Simulation summary

MoO6Sr2Zn (space group I4/m, tetragonal) by HSE06 hybrid DFT => theoretical band gap 3.6 eV [measured: band gap = 2.7 eV (powder, diffuse reflectance)]
CaPbCl4 (space group C2/m) by HSE06 hybrid DFT => theoretical least direct gap 4.74 eV
β-barium tetraborate by r2SCAN meta-GGA => formation energy -2.8 eV/atom
Sc3PN (space group Cmcm) by r2SCAN meta-GGA => volume 16 Å³/atom
Hf3Si (space group P4_2/n, tetragonal), (210) facet by r2SCAN+rVV10 => work function 3.9 eV
C3Ti2W2 (space group R-3m, rhombohedral) by r2SCAN meta-GGA => shear modulus 172 GPa, Young's modulus 433 GPa
Hf6NSc (space group C2/c, monoclinic), (11-1) facet by r2SCAN meta-GGA => surface energy 2.0 J/m2
Cr5N6 (space group P6_3/mcm, hexagonal), P_{i} by r2SCAN+U => binding energy of one added P atom 0.63 eV, volume that one added P atom takes up 15.1 Å³, change of the cell's net moment with one P atom added 3.07 μB
SrSnS3 (space group Pnma), (001) surface by r2SCAN+rVV10 => semilocal electron affinity 5.86 eV, semilocal ionisation energy 6.94 eV
NTm2 (space group R-3m, rhombohedral) by r2SCAN meta-GGA (remark: 4f moments left out; the magnetic order is undecided) => magnetic moment 0.0 μB/atom
AlZr6N4 (space group Cmcm), (001) surface by RPA, on RPBE's structures => adsorption energy of CO in the RPA -2.67 eV
Ca6Zn2O (space group P21/c) by r2SCAN meta-GGA => theoretical band gap 0.0 eV
Ca4GaLi (space group F-43m, cubic), (111) facet by r2SCAN meta-GGA => adsorption energy of whole NH3 in r2SCAN -0.78 eV
chalcopyrite BeSiAs2 (space group I-42d), (110) surface by band alignment in G0W0 (on r2SCAN's bands) => ionisation energy by G0W0 6.10 eV, electron affinity by G0W0 at the most stable face 4.17 eV
Mg16NaO24Sr7 (space group Cm, monoclinic) by PBE0 => volume 12 Å³/atom
AgCuHgSe4Sn (space group I-4, tetragonal) by HSE06+D3 => theoretical band gap 0.4 eV
RuSe36W17 (space group Amm2, orthorhombic), nonmagnetic calculation by HSE06+D3 => formation energy -0.6 eV/atom
Ag2PbS3 (space group Cmc21) by r2SCAN meta-GGA => density 5.64 g/cm³, energy above competing phases 133 meV/atom, cohesive energy 3.06 eV/atom, states at Fermi level 0.02 per eV per atom
Sn15CH64 (space group P1) by rev-vdW-DF2 => density 2.44 g/cm³, energy above competing phases 260 meV/atom
Ge2Cl3F (space group P-1) by G₀W₀@r2SCAN => theoretical band gap by G0W0 5.48 eV
Tb2PbTe (space group I41/amd) by r2SCAN meta-GGA => bulk modulus 59 GPa
AsCuIn2Te2 (space group Cc, monoclinic) by HSE06 hybrid DFT => theoretical least direct gap 0.65 eV, theoretical band gap with spin-orbit coupling 0.47 eV
NbO6SnTa (space group Cc, monoclinic), (100) facet by r2SCAN meta-GGA => surface energy 0.5 J/m2
Ba3PdZn2 (space group C2/m, monoclinic), (100) facet by r2SCAN meta-GGA => work function 2.3 eV
AuCeRh2 (space group P4/mmm, tetragonal), (111) facet by r2SCAN meta-GGA => surface energy 1.3 J/m2
ThZrBi (space group I4/mmm) by r2SCAN+rVV10 => formation energy -0.5 eV/atom
Ga8O14Si (space group Pmc2_1, orthorhombic) by HSE06 hybrid DFT => theoretical least direct gap 4.06 eV
GeScSi (space group Cmcm, orthorhombic) by r2SCAN meta-GGA => shear modulus 67 GPa, Young's modulus 161 GPa
Ca3Hf2O7 (space group Ccce, orthorhombic) by r2SCAN meta-GGA => volume 13 Å³/atom
InO6Sr2Ta (space group P2_1/c, monoclinic) by r2SCAN meta-GGA => elongation of the equilibrium shape 1.01, flatness of the equilibrium shape 1.03, share of the equilibrium shape on its main form of face 25 %, mean surface energy of the equilibrium shape 1.332 J/m², formation energy of a 5 nm particle -2.834 eV per atom, sphericity of the equilibrium shape 0.94
CuScSi (space group Pnma, orthorhombic) by r2SCAN meta-GGA => volume 16 Å³/atom
MoN2Zn (space group P6_3mc, hexagonal), face: (0 0 1) by a learned potential, on slabs that it relaxed and DFT didn't => mean surface energy of the equilibrium shape, from slabs that a learned potential relaxed and DFT didn't 2.53 J/m², share of the equilibrium shape on its main form of face, from slabs that a learned potential relaxed and DFT didn't 30 %, flatness of the equilibrium shape, from slabs that a learned potential relaxed and DFT didn't 1.16, elongation of the equilibrium shape, from slabs that a learned potential relaxed and DFT didn't 1, sphericity of the equilibrium shape, from slabs that a learned potential relaxed and DFT didn't 0.96, share of the equilibrium shape on {001}, from slabs that a learned potential relaxed and DFT didn't 18 %